Within DFT (r2SCAN), a (011) slab of Tl2Ir2O7 (space group #74) is found to have a surface energy σ of 1.09 J/m².
Within DFT (r2SCAN), Cs3Pd6Se8 (space group Amm2) is found to have a magnetization M of 0.00 μB per atom.
A (110) slab of CoRuP2 (space group #26) (spin polarization neglected) was studied in DFT (r2SCAN), where its work function φ equals 5.29 eV.
Zr5CTe3 (space group C2/m) was studied in DFT (r2SCAN), where its mean atomic volume equals 22.8 Å^3/atom.
Within DFT (r2SCAN), a (100) slab of SnIrCl5 (space group #4) is found to have a surface energy σ of 0.02 J/m².
Within hybrid DFT (HSE06), B2AsP (space group Pmc21) is found to have a computed min. direct gap of 1.76 eV and a computed SOC-corrected band gap of 1.47 eV.
Al3Mo7N12 (space group #149) was studied in DFT (r2SCAN), where its ΔE_f equals -0.80 eV atom⁻¹.
Ac2GaN3 (space group #14) was studied in hybrid DFT (HSE06), where its computed min. direct gap equals 2.52 eV and its computed SOC-corrected band gap equals 2.41 eV.
BaCo2(AsO4)2 (space group #148) was studied in r2SCAN+U, where its mean atomic volume equals 13.1 Å^3/atom. In experiments on it, the volume is 13.08 Å³/atom (293 K, diffraction).
Within DFT (r2SCAN), a (012) slab of BaIrGa4 (space group #51) is found to have a work function φ of 3.58 eV.
Within DFT (r2SCAN), Mg2Si2AsP3 (space group #5) is found to have a magnetization M of 0.00 μB per atom.
Within r2SCAN+rVV10, a (001) slab of SrCaSiO4 (space group #14) (remark: about 1.5 eV more on a face of like energy) is found to have a semi-local DFT ionization potential (IP) of 4.94 eV and a semilocal EA of -0.55 eV.
Within DFT (r2SCAN), CoHfN2 (space group P3m1) is found to have a ρ of 9.49 g/cm^3, an energy relative to the most stable decomposition products of 118 meV atom⁻¹, an energy of cohesion of 6.14 eV atom⁻¹ and an electronic DOS g(E_F) of 0.08 per eV per atom.
Within DFT (r2SCAN), a (100) slab of IrGa (space group #12) is found to have a work function φ of 5.09 eV.
Within DFT (r2SCAN), V4Ni12Cu3Zn (space group #11) is found to have a ΔE_f of -0.17 eV atom⁻¹.
BiRhO3 (space group Cmcm) was studied in hybrid DFT (HSE06), where its ΔE_f equals -1.00 eV atom⁻¹.